Calculated properties

When CuTe2 (Pa-3) is measured, the band gap is 0 eV (a metal, no gap). CuTe₂ in Pnnm was studied in HISS, where its calculated band gap Eg equals 0.00 eV.
Y3CoNi2 in P4/mmm was studied in MACE-MPA-0 (machine-learned potential), where its lowest zone-center optical phonon frequency (negative if imaginary) equals 60.05 cm⁻¹.
KCaYF₆ in P6̄ was studied in r2SCAN meta-GGA, where its conduction-band effective mass equals 0.78 m_e.
Cd₆S₂Te₃Se in P1 was studied in r2SCAN meta-GGA, where its calculated density equals 5.435 g cm⁻³, its nearest-neighbor distance averaged over all atoms equals 2.633 Å, its lattice constant a equals 7.648 Å, its b equals 7.662 Å, its lattice constant c equals 7.662 Å and its average distance from the Cd site to its 4 nearest neighbors equals 2.713 Å.